Task: estimate the PBEsol result for hexagonal Zr4Al3 intermetallic (space group P6/mmm).
Answer: average volume per atom 19 Å³/atom

Task: estimate the PET-OMat-S (machine-learned potential) result for tetragonal PtCuAl2 intermetallic (space group I4/mmm) (remark: doubtful: it relaxed to a cell whose proportions differ from the given one's by over 8%).
Answer: average volume per atom 14 Å³/atom

Task: estimate the PET-MAD-S 1.6 (machine-learned potential) result for rhombohedral potassium sodium lanthanum iodide KNa2LaI6 (space group R3) (+1.5% biaxial strain in the (0001) plane).
Answer: average volume per atom 44 Å³/atom

Q: What does LDA give for cubic nickel silicide NiSi (space group Fm-3m)?
A: The average volume per atom is 13 Å³/atom.
As measured, NiSi (Pnma) has a volume of 12.10 Å³/atom (diffraction).

Task: estimate the r2SCAN result for tetragonal palladium indium selenide Pd5InSe (space group P4/mmm).
Answer: average volume per atom 17 Å³/atom

Q: What does r2SCAN give for trigonal thallium cadmium indium iodide TlCdInI6 (space group P312)?
A: The average volume per atom is 43 Å³/atom.

Task: estimate the PET-OMAD-S (machine-learned potential) result for tetragonal PdAuZn intermetallic (space group I4mm) (+1.5% biaxial strain in the (001) plane).
Answer: average volume per atom 15 Å³/atom

Q: What does r2SCAN give for orthorhombic AlB2N3 (space group Cmc21) (+3% biaxial strain in the (001) plane)?
A: The average volume per atom is 8 Å³/atom.

Task: estimate the CHGNet 0.3.0+D3(BJ) (machine-learned potential) result for trigonal Sn4TiS4Se6 (space group P3m1).
Answer: average volume per atom 23 Å³/atom

Task: estimate the PBEsol result for cubic tin carbide Sn2C (space group Fm-3m).
Answer: average volume per atom 20 Å³/atom

Task: estimate the BEEF-vdW result for stannite-type Cu2CdSnTe4 (+1.6% uniaxial strain along [001]).
Answer: average volume per atom 32 Å³/atom

Q: What does MACE-MPA-0 (machine-learned potential) give for rhombohedral InB4N3As2 (space group R3m) (remark: doubtful: it relaxed to a cell whose proportions differ from the given one's by over 8%)?
A: The average volume per atom is 11 Å³/atom.

Q: What does HSE06 give for tetragonal SiGe3O8 (space group P-4) (-2.4% biaxial strain in the (001) plane)?
A: The average volume per atom is 16 Å³/atom.

Q: What does LDA give for MgSc3O (space group Pm-3m)?
A: The average volume per atom is 17 Å³/atom.

Q: What does rSCAN give for rhombohedral lanthanum aluminum selenide La2Al2Se (space group R-3m)?
A: The average volume per atom is 27 Å³/atom.

Q: What does N12 give for Hf3TiIn (space group Imm2) (+3% uniaxial strain along [100])?
A: The average volume per atom is 21 Å³/atom.

Task: estimate the HISS result for trigonal calcium manganese phosphide CaMn2P2 (space group P-3m1) (-1.5% uniaxial strain along [0001]) (remark: doubtful).
Answer: average volume per atom 21 Å³/atom

Task: estimate the r2SCAN result for tetragonal Al2CS (space group I-42d).
Answer: average volume per atom 15 Å³/atom

Q: What does LDA give for monoclinic Zn2SnSeS3 (space group Cm)?
A: The average volume per atom is 22 Å³/atom.

Q: What does HSE06 give for V2AlC MAX phase (space group P63/mmc) (-1% biaxial strain in the (10-10) plane)?
A: The average volume per atom is 11 Å³/atom.

Q: What does PBEsol give for cubic zinc titanium fluoride ZnTiF6 (space group Fm-3m) (+1.5% biaxial strain in the (001) plane)?
A: The average volume per atom is 15 Å³/atom.

Task: estimate the rev-vdW-DF2 result for tetragonal Cs2TaSCl5 (space group I4mm).
Answer: average volume per atom 30 Å³/atom

Q: What does LDA give for rhombohedral Sc2GeTe (space group R3m)?
A: The average volume per atom is 22 Å³/atom.

Task: estimate the MS0 result for B2 TiRu (space group Pm-3m).
Answer: average volume per atom 14 Å³/atom
When it is measured, the volume is 14.42 Å³/atom (diffraction).

Q: What does HSE06 give for rhombohedral yttrium tungsten oxide Y6WO12 (space group R-3) (-2.4% uniaxial strain along [0001])?
A: The average volume per atom is 13 Å³/atom.
As measured, unstrained Y6WO12 (R-3) has a volume of 13.45 Å³/atom (diffraction).

Q: What does r2SCAN give for tetragonal Li2RaSiSe4 (space group I-42m)?
A: The average volume per atom is 26 Å³/atom.

Task: estimate the r2SCAN result for tetragonal Co4Al3Sn intermetallic (space group P4/mmm).
Answer: average volume per atom 12 Å³/atom

Q: What does PBEsol+D3 give for tetragonal Cd4STe3 (space group I-42m)?
A: The average volume per atom is 31 Å³/atom.

Task: estimate the rigid-ion Morse (force field) result for trigonal Mg2SiO4 (space group P-3m1) (+1.2% uniaxial strain along [11-20]).
Answer: average volume per atom 11 Å³/atom
Experiment gives unstrained Mg2SiO4 (Pnma) a volume of 10.34 Å³/atom (diffraction).

Task: estimate the TM result for trigonal potassium iridium telluride KIrTe2 (space group P-3m1).
Answer: average volume per atom 28 Å³/atom

Q: What does r2SCAN-L give for tetragonal VNi2Zn intermetallic (space group P4/mmm)?
A: The average volume per atom is 12 Å³/atom.

Q: What does r2SCAN+rVV10 give for rhombohedral Ge2ScSbSe5 (space group R3m)?
A: The average volume per atom is 25 Å³/atom.